Computed values

PBE gives a neutral C vacancy (4-fold site) in WSiC$_{2}$ (R3m) (28-atom cell, from the pure elements) (remark: doubtful: it includes the strain energy of another functional's geometry) an E$_{f}$ of 0.22 eV.
PBEsol predicts that a neutral Se vacancy in ThGeSe (I4/mmm) (30-atom cell) (remark: doubtful) has an electronic density of states near the Fermi level (within about 0.4 eV) of 0.293 states/eV per atom.
PET-OMAD-S (machine-learned potential) gives a (100)-oriented surface of NbWSi$_{4}$ (C2/m) (4.0 Å film) a surface formation energy of 2.21 J/m^2.
PET-OMat-S (machine-learned potential) gives a (11-20)-oriented surface of Al$_{2}$NP (P3m1) (6.9 Å film) a surface formation energy of 0.38 J/m^2.
PBE gives the (001) surface of epsilon-FeSi (P213) (8.8 Å film) a WF of 4.47 eV.
PBEsol predicts that VTaO$_{4}$ (Cmmm) has a unit-cell parameter a of 6.549 Å, a b of 6.654 Å, a unit-cell edge length c of 2.993 Å, a crystal density of 7.535 g cm⁻³, a mean distance to the closest neighbouring atom of 1.984 Å and a minimum interatomic distance of 1.978 Å.
PBE gives the (101) surface of CuO (P42/mmc) (10.1 Å film) a WF of 5.32 eV. In the lab, CuO (C2/c) shows a work function of 5.34 eV (photoelectric threshold of semiconductor, surface possibly not fully clean).
r²SCAN gives a (0001)-oriented surface of GdCl$_{3}$ (P6$_{3}$/m) (6.1 Å film) an ionisation energy of 7.29 eV.
r2SCAN+D4 gives Si substituting for Ga in Ag$_{3}$Ga (Pm-3m) (1 in 8) (remark: doubtful) an electronic density of states near the Fermi level (within about 0.4 eV) of 0.329 states/eV per atom.
PBEsol gives the (010) surface of PdNiGeSi (P21/m) (6.9 Å film) an electronic density of states near the Fermi level (within about 0.2 eV) of 0.475 states/eV per atom.
PBEsol gives Fe substituting for Ti in ordered Hf$_{0.5}$Ti$_{0.5}$H$_{2}$ (R-3m) (1 in 4) an electronic density of states near the Fermi level (within about 0.4 eV) of 0.405 states/eV per atom.
r²SCAN gives RuGeO$_{4}$ (Cmmm) an electronic density of states near the Fermi level (within about 0.2 eV) of 0.450 states/eV per atom.
MACE-MPA-0 (machine-learned potential) predicts that NiCo$_{2}$Si$_{6}$ (Immm) has a formation enthalpy of -0.47 eV/atom.
PBE gives cubic Laves phase CaRh$_{2}$ a unit-cell parameter a of 7.563 Å. Experimentally, CaRh2 (Fd-3m) has a = 7.533 Å (powder).
PBEsol gives Ti substituting for Sc (site 2 of 2) in YScAlN$_{3}$ (P1) (1 in 4) (remark: doubtful: it relaxed to a cell whose proportions differ from the given one's by over 8%) a substitution energy of 0.51 eV.
PBEsol predicts that a slab model of the (11-20) surface of AuAg (about 7 Å thick, with Cu for the outermost Ag) has a mean distance to the closest neighbouring atom of 2.625 Å, a vertical distance between the top and bottom atoms of 5.449 Å and a nearest-neighbor distance between a substituted site and the rest of the film of 2.552 Å.
PBEsol gives a (100)-oriented surface of In$_{3}$P$_{2}$As (I-4m2) (8.4 Å film) a mean distance to the closest neighbouring atom of 2.539 Å, a vertical distance between the film's topmost and bottommost nuclei of 6.899 Å and a minimum interatomic distance of 2.510 Å.
r²SCAN gives P substituting for S in O3-type NaCrS2 (R-3m) (7.14% P) a unit-cell parameter a of 3.592 Å, a unit-cell edge length c of 19.16 Å, a mean dopant–neighbour distance over the 3 closest atoms of 2.359 Å and a ΔV$_{atom}$/V$_{atom}$ of 0.347 %.
optB88-vdW predicts that a nanosheet of Bi$_{3}$SbSeTe$_{5}$ (Cm) (2 layers) has a calculated direct band gap of 0.549 eV.
PBEsol gives Ga$_{5}$AlP$_{5}$N (Cm) a N–neighbour distance averaged over the 4 closest atoms of 2.055 Å and a P–neighbour distance averaged over the 4 closest atoms of 2.336 Å.
PBEsol predicts that ordered In$_{0.5}$Ga$_{0.5}$AlO$_{3}$ (Cm) has a direction-averaged hole mass m$_{h}$ (harmonic mean) of 2.634 m_0.
PBEsol predicts that neutral interstitial Si in HfSiS (P4/nmm) (under -1% of biaxial strain in the (001) plane, 24-atom cell, from the pure elements) has an E$_{f}$ of 5.51 eV.
PBE gives ordered Mg$_{0.25}$Zn$_{0.75}$S$_{0.75}$Te$_{0.25}$ (Amm2) a v$_{L}$ (polycrystal) of 4.796 km s⁻¹, a polycrystalline shear wave velocity of 2.535 km s⁻¹ and a Debye temperature Θ$_{D}$ from the average sound velocity of 296.0 K.
LDA predicts that Cu4BiAs3S4 (Pm) (remark: doubtful: it includes the strain energy of another functional's geometry) has a formation enthalpy of -0.21 eV/atom.
PBE gives a (11-20)-oriented surface of CaCuAlSb$_{2}$ (P3m1) (4.4 Å film) an electron affinity χ of 3.19 eV.
MACE-MPA-0 (machine-learned potential) gives CdCuS$_{2}$ (P3m1) a formation enthalpy of -0.32 eV/atom.
PET-OMat-S (machine-learned potential) gives a (0001)-oriented surface of β-Si$_{3}$N$_{4}$ (P6$_{3}$/m) (7.3 Å film) a surface formation energy of 2.72 J/m^2. Measurements on Si3N4 (phase not stated) find a mean surface energy of 1.8 J/m² (clean powder surface).
PBE gives the (11-20) surface of NbSiC2 (R3m) (8.0 Å film) a surface formation energy of 1.70 J/m^2.
PBEsol gives a slab model of the (100) surface of ordered Ga$_{0.5}$Al$_{0.5}$N (about 10 Å thick ({11-20} on the underlying hexagonal axes), with In for the outermost Al) an electron affinity χ of 3.96 eV.
LDA predicts that ordered Si$_{0.5}$Sn$_{0.5}$ (Amm2) (remark: doubtful: it includes the strain energy of another functional's geometry) has a formation enthalpy of 0.12 eV/atom.
PBEsol predicts that ThRu$_{2}$Ge$_{2}$ (I4/mmm) has a bulk modulus B of 169 GPa.
PBEsol gives the (100) surface of TiGeSi (Fdd2) (3.7 Å film) a WF of 3.98 eV.